formula	space group	functional	remark	result	lab value
Mn3WO6	R-3, no. 148	r2SCAN+U+rVV10	the magnetic order is undecided	maximum local moment m_max 4.13 μB; μ_0M 0.00 T; energetic preference for ferromagnetism over the lowest-lying alternative ordering -15 meV per magnetic atom	Mn3WO6 (Ni3TeO6-type, R3): ordered moment = 4.2 μB (for Mn, 5 K, neutron powder diffraction)
Y2Cu2O5	Pna21	r2SCAN+U	-	volume per atom 13.1 Å³/atom	volume = 13.14 Å³/atom (diffraction)